Calculated properties

According to DFT (PBEsol), hexagonal Ba₃C [P6₃/mcm] has a ρ of 3.990 g/cm^3, an average distance from each atom to its closest neighbor of 2.741 Å, a unit cell dimension a of 7.540 Å, a unit cell dimension c of 7.168 Å and a mean C-site bond distance (CN = 6) of 2.741 Å.

According to PBE+D3(BJ), trigonal ordered AuGaS₀.₅Se₁.₅ [P3m1] has a ρ of 7.584 g/cm^3, an average distance from each atom to its closest neighbor of 2.481 Å, a unit cell dimension a of 3.612 Å and a unit cell dimension c of 15.55 Å.

According to PBE+D3(BJ), tetragonal CuSnO₂ [P4mm] has a ρ of 5.811 g/cm^3, an average distance from each atom to its closest neighbor of 2.031 Å, a unit cell dimension a of 3.846 Å, a unit cell dimension c of 4.139 Å and a mean Cu-site bond distance (CN = 4) of 1.954 Å.

At the DFT (r2SCAN) level, rhombohedral LiAsF₆ [R-3] shows a ρ of 3.051 g/cm^3, an average distance from each atom to its closest neighbor of 1.792 Å, a unit cell dimension a of 8.281 Å, a unit cell dimension c of 5.384 Å and a mean Li-site bond distance (CN = 12) of 2.701 Å. As measured, it has a = 5.016, c = 13.028 Å (powder XRD).

At the DFT (PBEsol) level, In4Ga2PSb5 [P3m1] shows a ρ of 5.534 g/cm^3, an average distance from each atom to its closest neighbor of 2.663 Å, a unit cell dimension a of 4.424 Å, a unit cell dimension c of 21.93 Å and a mean P-site bond distance (CN = 4) of 2.588 Å.

At the DFT (PBEsol) level, trigonal ordered Sb₀.₅P₁.₅Ga₀.₅Al₀.₅ [P3m1] shows a ρ of 3.717 g/cm^3, an average distance from each atom to its closest neighbor of 2.400 Å, a unit cell dimension a of 3.855 Å, a unit cell dimension c of 10.81 Å and a mean Sb-site bond distance (CN = 4) of 2.754 Å.

According to DFT (PBE), cubic ZrNbF₆ [Fm-3m] has a ρ of 3.390 g/cm^3, an average distance from each atom to its closest neighbor of 2.085 Å, a unit cell dimension a of 8.359 Å and a mean Nb-site bond distance (CN = 6) of 2.096 Å.

At the DFT (PBEsol) level, trigonal InAlNSb [P3m1] shows a ρ of 5.394 g/cm^3, an average distance from each atom to its closest neighbor of 2.156 Å, a unit cell dimension a of 3.878 Å, a unit cell dimension c of 6.560 Å and a mean N-site bond distance (CN = 4) of 2.194 Å.